monoclinic C$_{2}$H$_{7}$ClN$_{4}$O$_{5}$ (space group #14), P = 6 GPa | rVV10 (remark: without LO-TO splitting) | maximum zone-center phonon frequency (no LO-TO splitting): 3545 cm^-1
tetragonal TiCo$_{4}$Al$_{3}$ (space group #123) | PET-OMat-S (machine-learned potential) | elastic modulus C$_{44}$: 119.4 GPa | ν$_{H}$: 0.306 | polycrystalline longitudinal elastic wave velocity v$_{l}$: 6.633 km/s | transverse sound velocity v$_{t}$ of the polycrystalline aggregate: 3.505 km/s | θ$_{D}$ from elastic constants: 509.5 K
B19 MoPt | SevenNet-0 (machine-learned potential) | atomic volume: 15.5 Å³/atom
monoclinic Cu$_{2}$CdSiS$_{2}$Se$_{2}$ (space group #5) | GGA-PBEsol | hole effective mass (harmonic mean over directions): 0.331 m_0 | G$_{VRH}$: 28.10 GPa | isotropic Young's modulus in the Voigt–Reuss–Hill (VRH) scheme: 75.18 GPa | ν$_{H}$: 0.338 | polycrystalline longitudinal elastic wave velocity v$_{l}$: 4.776 km/s
monoclinic barium bismuthate (space group #12), P = 12 GPa | GGA-PBEsol (remark: doubtful: the gap is so narrow that the bands may be crossed or inverted) | calculated E$_{g}$: 0.02 eV
monoclinic TaW$_{7}$ (space group #12), uniaxially strained by +0.8% along [100] | HSE | atomic volume: 16.1 Å³/atom
tetragonal Sn$_{2}$HfO$_{4}$ (space group #135) | HSE | crystallographic density D$_{x}$: 6.572 g/cm3 | nearest-neighbor distance averaged over all atoms: 2.103 Å | lattice constant a: 8.782 Å | c lattice constant: 6.289 Å | average distance from the Hf site to its 6 nearest neighbors: 2.092 Å
monoclinic Ag$_{5}$Se$_{2}$Cl (space group #12), (001)-plane biaxial strain: +1.6% | HSE | average electron effective mass: 0.23 m_0
monoclinic SrCaP$_{4}$ (space group #5), P = 3 GPa | vdW-DF3-opt1 | calculated E$_{g}$: 0.00 eV
triclinic C$_{20}$H$_{20}$S$_{2}$ (space group #2), P = 2 GPa | HSE06+D3(BJ) | atomic volume: 8.3 Å³/atom [measured: C20H20S2 (P-1) at ambient pressure: volume 10.03 Å³/atom (300 K, diffraction)]
C6H8N2O2 (space group P21/c) | PET-OMat-S+D3(BJ) (machine-learned potential) (remark: doubtful: it relaxed to a cell whose proportions differ from the given one's by over 8%) | minimum optical phonon frequency ω$_{min}$ at the Γ point (imaginary modes negative): 55.40 cm^-1
rhombohedral BiSnPS$_{6}$ (space group #146), (0001) in-plane biaxial strain of +3%, no out-of-plane cell relaxation | DFT-LDA | calculated E$_{g}$: 0.47 eV
monoclinic Al$_{2}$Ga$_{2}$S$_{5}$Se (space group #5), (001)-plane biaxial strain: +0.75% | SevenNet-l3i5 (machine-learned potential) | energy difference ΔE with respect to the unstrained lattice: 1.162 meV atom⁻¹ | half-trace of the in-plane stress tensor (compression negative): 1.314 GPa
UOsGa5 (space group P4/mmm) | HSE | calculated E$_{g}$: 0.00 eV
triclinic V$_{3}$Se$_{4}$ (space group #2), +2.25% uniaxial deformation along [100], cell otherwise fixed | HSE (remark: doubtful) | calculated E$_{g}$: 0.00 eV
1T-vanadium diselenide (space group #164), P = 0.5 GPa | rVV10 | lattice constant a: 3.406 Å | c lattice constant: 6.130 Å | crystallographic density D$_{x}$: 5.632 g/cm3 | nearest-neighbor distance averaged over all atoms: 2.516 Å | shortest center-to-vertex distance in the V coordination polyhedron: 2.516 Å | maximum first-shell V–neighbour separation r$_{max}$: 2.516 Å [measured: VSe2 (CdI2 type, P-3m1) at ambient pressure: a = 3.355, c = 6.134 Å]